| crystal | symmetry | case | functional | ionization potential [eV] | observed |
|---|---|---|---|---|---|
| inverse spinel MgGa2O4 | Imma | (001) surface | r2SCAN | 8.09 | - |
| CuNiMnO4 | P4322 | (110) surface | r2SCAN+U | 5.57 | - |
| tetragonal Ag₃SnTe₄ | I4̄2m, No. 121 | (100) face | r2SCAN+rVV10 | 4.76 | - |
| GaP | - | (110) face | r2SCAN+rVV10 | 5.55 | ionisation energy 5.95 eV ((110) face) |
| K2HgSnSe4 | I-42m | (100) surface | r2SCAN+rVV10 | 5.88 | - |
| C-type Y₂O₃ | - | (111) face | r2SCAN | 5.65 | - |
| monoclinic BaSe₂S | P2₁, No. 4 | (101̄) face | r2SCAN | 4.74 | - |
| rhombohedral BaNi₂(AsO₄)₂ | R3̄, No. 148 | (0001) face | r2SCAN+U | 5.19 | - |